First-principles data

At the r2SCANh level, magnesium metagermanate [R-3, rhombohedral] (same cell size and shape as MgTiO<sub>3</sub>) shows a calculated direct gap E<sub>g</sub>,dir of 4.870 eV. As measured, unstrained MgGeO3 (Pbca) has an optical gap of 5.68 eV (polycrystal, 295 K, diffuse reflectance). At the LAK level, Zr<sub>3</sub>SiO<sub>8</sub> [P2/m, monoclinic] (same cell size and shape as Sn<sub>3</sub>SiO<sub>8</sub>) shows a conduction-band effective mass of 0.76 m_e. According to SevenNet-l3i5 (machine-learned potential), zinc metastannate [R32, rhombohedral] has a G<sub>H</sub> of 48.57 GPa, a Hill-averaged Young's modulus of 131.6 GPa, a second-order elastic constant C<sub>11</sub> of 241.8 GPa, a second-order elastic constant C<sub>12</sub> of 136.7 GPa, a second-order elastic constant C<sub>13</sub> of 95.24 GPa and a second-order elastic constant C<sub>33</sub> of 227.7 GPa. According to GFN1-xTB (tight binding), MoSSe [P-3m1, trigonal] (remark: doubtful: it relaxed to a cell whose proportions differ from the given one's by over 8%) has a calculated bandgap of 0.5 eV. Experiment gives MoSSe (P3m1) an optical gap of 1.68 eV (film, 1 layer, photoluminescence). At the PBEsol level, Ga<sub>3</sub>V<sub>3</sub>N<sub>8</sub> [P-6, hexagonal] shows a lattice constant a of 8.137 angstrom, a c lattice constant of 3.135 angstrom, a theoretical density of 4.378 g/cm^3, a ⟨d<sub>NN</sub>⟩ of 1.789 angstrom, a minimum distance from V to its nearest neighbors of 1.731 angstrom and a longest V bond length in the first coordination shell of 1.864 angstrom. At the PBE level, MgZnO<sub>2</sub> [P3m1, trigonal] shows an incompressibility of 121 GPa. At the HSEsol level, GaAl<sub>4</sub>PAs<sub>4</sub> [R3m, rhombohedral] (under biaxial strain of -1% in the (0001) plane) shows a calculated direct gap E<sub>g</sub>,dir of 2.129 eV. At the PBE level, Hf<sub>3</sub>TiO<sub>8</sub> [I-42m, tetragonal] shows a V/N of 11 Å^3/atom.